First-principles data

At the DFT (PBE) level, the (1 0 0) facet of matlockite-type BaFI (11.5 Å slab) shows an E_surf of 0.36 J/m².
At the PBE0@PBE level, Ge3N4 [I-43d, cubic] shows a calculated band gap Eg of 4.07 eV.
In the lab, TiC (Fm-3m) shows a mean surface energy of 1.19 J/m² (polycrystal). At the DFT (PBEsol) level, the (110) surface of zinc-blende TiC [F-43m] (10.0 Å film) (remark: doubtful: it includes the strain energy of another functional's geometry) shows an E_surf of 2.04 J/m².
According to PET-MAD-S 1.6 (machine-learned potential), the (1 1 0) facet of B2 AlCo (8.1 Å slab) has an E_surf of 2.43 J/m².
At the DFT (LDA) level, the (11-20) facet of In2NAs [R3m, rhombohedral] (7.7 Å slab) shows a VBM depth below vacuum of 4.96 eV.
At the PET-OMAD-S (machine-learned potential) level, the point defect Cd_{Ag} (site 1 of 2) in Ag3AsSe4 [I-42m, tetragonal] (1-in-12 replacement) shows a ΔE_sub of -0.84 eV.
At the DFT (PBEsol) level, the point defect Bi_{Ta} (3-fold site) in Ta3CN2 [Amm2, orthorhombic] (dopant: Bi, 5.56%) shows a DOS near EF (about ±0.4 eV) of 0.282 states/eV per atom.
At the r2SCAN+D3(BJ) level, Ga4Al2Tl6S3Se9 [Cm, monoclinic] shows a volume per atom of 27.0 Å³/atom.
At the DFT (PBE) level, Ga6P5As [C2] shows a min. internuclear distance of 2.382 angstrom.
According to PBE+D3(BJ), the point defect S_{Se}^× (site 7 of 7) in MoW3SSe7 [P3m1, trigonal] (36 atoms/cell) has a calculated largest Eg near the Fermi energy of 0.770 eV and a calculated energy separation between the highest filled and lowest empty states of 0.770 eV.
In experiments on ZnGeN2 (Pna21), the volume is 11.40 Å³/atom (diffraction). According to DFT (PBEsol), ZnGeN2 [P21/c, monoclinic] has a volume per atom of 11.9 Å³/atom.
According to DFT (PBE), the (0 1 0) facet of GeHfO4 [P21/m, monoclinic] (5.8 Å slab) has a VBM depth below vacuum of 7.46 eV.
According to DFT (r2SCAN), As substituting for Ge in ThRu2Ge2 [I4/mmm] (1 in 10) has a DOS near EF (about ±0.4 eV) of 0.423 states/eV per atom.
According to PBE+D3(BJ), SnMg2Li [Cm, monoclinic] (remark: doubtful: it includes the strain energy of another functional's geometry) has a formation energy per atom of -0.17 eV per atom.
As measured, the (110) surface of GaP (F-43m) has an electron affinity of 3.45 eV (single crystal, (110) face, cleaved surface, approximate preliminary value, photoemission). At the HSE06@PBE level, the (110) surface of zinc-blende GaP [F-43m] (7.7 Å film) shows a conduction band minimum below the vacuum level of 3.94 eV.
At the MACE-MPA-0 (machine-learned potential) level, a neutral Ta-on-Al antisite in AlTaO4 [P2/c] (24-atom cell, from the pure elements) shows a formation energy E_f of 1.58 eV.